Calculations on AgAuPt₂ (C2/m) ([100], [010] shear strain component = +2.25%) with WC yield a DOS within ~0.2 eV of EF of 0.479 states/eV per atom. With rSCAN, we obtain for Ti₈C₅ (R3̄m) (at 16 gigapascals) a DOS within ~0.4 eV of EF of 0.445 states/eV per atom. With r2SCAN, we obtain for a sheet of ZrSnTe4 a DOS within ~0.2 eV of EF of 0.275 states/eV per atom. Calculations on GaCo₃Ho₃Ge₈ (Pm3̄m) with PBE yield a volume per atom of 17.0 A^3/atom. With PBE, we obtain for SnSi5C3Ge3 (P3m1) (+1% uniaxial strain along [0001], other dimensions held) a mean NN distance of 2.090 Å, a shortest center-to-vertex distance in the C coordination polyhedron of 1.899 Å and a longest C bond length in the first coordination shell of 2.143 Å. Calculations on SnZrS₂Se₂ (P3m1) (uniaxial strain ε = +2% along [11̄00]) with LDA (VWN) yield a calculated smallest valence-to-conduction band gap at the same k-point of 0.975 eV. Calculations on Cu₂Mn₃O₅ (R3̄m) with LDA yield a net magnetic moment μ of 1.29 Bohr magnetons per atom. Calculations on B2 RuTi (Pm3̄m) with PBE yield a C44 of 89.78 GPa, a polycrystalline Poisson's ratio ν (Hill average) of 0.281, a polycrystalline P-wave velocity of 6.597 km/s, a transverse acoustic velocity vT in polycrystalline form of 3.638 km/s and a θD from the mean sound velocity of 492.8 K. With HSE06@PBE, we obtain for Sn₃SiO₈ (Immm) (+1.5% equibiaxial strain in (001)) a calculated smallest valence-to-conduction band gap at the same k-point of 2.972 eV. Calculations on Pb₅SSe₂Te₂ (Imm2) with LDA yield a volume per atom of 28.6 A^3/atom. Calculations on Hg₂SSe (P6₃mc) with PBEsol yield a formation enthalpy of -0.18 eV per atom. With optB88-vdW, we obtain for ReMoS₄ (R3m) a calculated electronic band gap of 0.00 eV. Calculations on NaSbF₄ (R3̄m) with PET-MAD-S 1.6+D3(BJ) (machine-learned potential) (remark: without LO-TO splitting) yield a highest optical phonon frequency at Γ of 439 1/cm. Calculations on Sc2TaNbO8 (C2) with MACE-MPA-0 (machine-learned potential) yield a G_Hill of 44.21 GPa, a modulus of elasticity (Hill average) of 120.4 GPa, a polycrystalline Poisson's ratio ν (Hill average) of 0.362, a polycrystalline P-wave velocity of 5.851 km/s, a transverse acoustic velocity vT in polycrystalline form of 2.723 km/s and a θD from the mean sound velocity of 405.5 K. With PBEsol, we obtain for AlBN₂ (P3m1) a volume per atom of 8.2 A^3/atom. Calculations on InGaAlAs3 (P3m1) (-1.5% biaxial strain in the (0001) plane) with MACE-MPA-0 (machine-learned potential) yield an energy difference ΔE with respect to the unstrained lattice of 4.819 meV per atom and an average in-plane normal stress (+ tensile, − compressive) of -2.064 GPa. Calculations on a sheet of WMoS2Te2 with LDA yield a calculated electronic band gap of 1.24 eV. With r2SCAN, we obtain for Cu₂SiP₂ (Pmmm) a lattice constant a of 3.275 Å, a b of 3.768 Å, a cell length c of 6.140 Å, a density of 4.759 g/cm^3, a mean NN distance of 2.346 Å and a shortest center-to-vertex distance in the Cu coordination polyhedron of 2.263 Å. Calculations on V₄ZrPb₅O₁₅ (Pmm2) with PBE+U yield a formation enthalpy of -2.27 eV per atom. With revPBE+D3(BJ), we obtain for Ba₂SrF₆ (P3̄m1) a calculated smallest valence-to-conduction band gap at the same k-point of 6.768 eV. With PBEsol, we obtain for SnGeO₄ (Pmn2₁) (uniaxial strain ε = +2% along [100]) a lattice constant a of 3.127 Å, a b of 9.169 Å, a cell length c of 4.544 Å, a density of 6.509 g/cm^3, a mean NN distance of 1.941 Å and a shortest center-to-vertex distance in the Sn coordination polyhedron of 2.040 Å. Experimentally, unstrained ZrN (Fm-3m) has a volume of 11.99 Å³/atom (diffraction). Calculations on ZrN (P6₃/mmc) (uniaxial strain ε = +0.5% along [0001]) with SevenNet-l3i5 (machine-learned potential) yield a volume per atom of 12.3 A^3/atom. Calculations on In₂Ga₂AsSb₃ (Pm) (-2% equibiaxial strain in (100)) with rSCAN yield a calculated electronic band gap of 0.00 eV. Calculations on Cu₂Sc (P6/mmm) (at 3 gigapascals) with WC yield a DOS within ~0.2 eV of EF of 0.722 states/eV per atom and an average vF of 4.477 10⁵ m/s. Calculations on GaAl₃Sb₂As₂ (Cmm2) (+1.2% equibiaxial strain in (001)) with PBEsol yield a calculated smallest valence-to-conduction band gap at the same k-point of 0.428 eV. Calculations on NiFeCa₂O₆ (P4/mmm) with BLYP yield a DOS within ~0.2 eV of EF of 0.454 states/eV per atom, a spin polarisation near the Fermi level of -36.01 % and a largest on-site spin moment of 2.594 μ_B. Calculations on B2NSb (C2/m) with r2SCAN+rVV10 yield a DOS within ~0.2 eV of EF of 0.075 states/eV per atom. Calculations on ZnAg₂Li₄Ge (R3m) with MACE-MPA-0 (machine-learned potential) yield a volume per atom of 15.7 A^3/atom. With PBEsol, we obtain for rutile WO₂ (P4₂/mnm) (-0.8% equibiaxial strain in (001)) a lattice strain Δd/d0 of the (001) planes of 0.548 %. With r2SCAN+rVV10, we obtain for Be₄I₅Br₃ (P1) (at 1 gigapascals) (remark: doubtful) a directional harmonic mean hole mass ⟨1/mh*⟩⁻¹ of 2.101 m₀. Calculations on Ni₉FeMn₂ (P4/mmm) with PBE yield a volume per atom of 11.3 A^3/atom. Calculations on Nb₂Ru₂ZrN₅ (Imm2) with PBE yield a DOS within ~0.2 eV of EF of 0.515 states/eV per atom.